Formula, Symmetry, System, measured, Functional, Remark, Result
Cr8FeMn3O16, Cm, -, -, PBE+U, -, formation energy -2.29 eV atom⁻¹
SSe3VW, P3m1, +3% (0001) biaxial strain, -, optB86b-vdW, -, net magnetization 0.15 μ_B/atom
BiS3Sb, -, sheet, -, HSE06, -, calculated band gap Eg 1.40 eV
HfO8V3, C2/m, -, -, PET-OMat-S (machine-learned potential), without LO-TO splitting, highest phonon wavenumber at q = 0 (without LO–TO splitting) 772 cm-1
FeLiNbO4, Imma, -, -, PET-OMat-S (machine-learned potential), -, frequency of the lowest Γ-point optical mode (negative values denote imaginary frequencies) -134.0 cm-1
inverse perovskite InNSc3, -, -4.5% (001) biaxial strain, unstrained InNSc3 (Pm-3m): volume = 17.60 Å³/atom (diffraction), PBE, -, volume 16.7 Å^3/atom
ordered In0.25Ga0.75S, P3m1, +2% (0001) biaxial strain, -, rev-vdW-DF2, -, effective mass of electrons 0.15 m_0
Au3Pd3Sn2, Pmm2, at a pressure of 8 GPa, -, r2SCAN, -, D(E) averaged from about 0.2 eV below to about 0.2 eV above EF 0.344 states/eV per atom